Yb$_2$NiCu (Amm2) was studied in r²SCAN+U, where its valence energy difference E(3+) − E(2+) equals 0.11 eV per ion and its volume reduction of the trivalent state relative to the divalent state equals 10.3 %.
RbLiMnO$_2$ (C2/m) was studied in hybrid DFT (HSE06), where its calculated band gap E$_g$ equals 3.27 eV.
Within DFT (PBE), LiFe$_2$Be$_3$ (P6$_3$/mmc) is found to have a volume of 9.2 Å3/atom.
Within hybrid DFT (HSE06), half-Heusler HfRhSb (F-43m) is found to have a calculated E$_g$ (direct) of 2.19 eV.
pyrite-type platinum diarsenide was studied in r²SCAN+rVV10, where its bulk modulus equals 159 GPa. As measured, PtAs2 (Pa-3) has a bulk modulus of 224 GPa (cubic pyrite, powder, synchrotron X-ray diffraction in diamond anvil cell).
Within DFT (PBEsol), K$_2$EuNbO$_4$S (P4/nmm) is found to have a calculated band gap excluding the 4f states in the Hubbard-I limit of 2.9 eV.
Mg$_4$Au$_5$Sn$_4$ (P$\bar{4}$3m) was studied in DFT (PBE), where its net magnetic moment μ equals 0.00 μB per atom.
Within rev-vdW-DF2, MgGa$_2$Te$_4$ (I$\bar{4}$2m) is found to have a density ρ of 4.98 g/cm³ and a ΔE vs. competing phases of 14 meV/atom.
Within DFT (PBE), CsSmMnSe$_3$ (Cmcm) is found to have a ΔE$_f$ of -1.35 eV/atom.
Within r²SCAN+rVV10, Cs$_3$SbSe$_4$ (I$\bar{4}$3m) is found to have a density ρ of 4.38 g/cm³, a ΔE vs. competing phases of 42 meV/atom and a cohesion energy of 3.04 eV/atom.
Cs$_2$V$_2$O$_5$ (I4$_1$/amd) was studied in the learned potential PET-OMATPES, at its own relaxed structure and not DFT's, where its equilibrium volume predicted by a machine-learned interatomic potential equals 17.82 Å3/atom, its MLIP formation energy (MLIP-relaxed structures) equals -2.209 eV/atom and its ML-potential decomposition energy (negative if stable, all structures relaxed with the same potential) equals 272 meV/atom.
RbK(NO3)2 (R3m) was studied in hybrid DFT (HSE06), where its calculated E$_g$ (direct) equals 5.16 eV.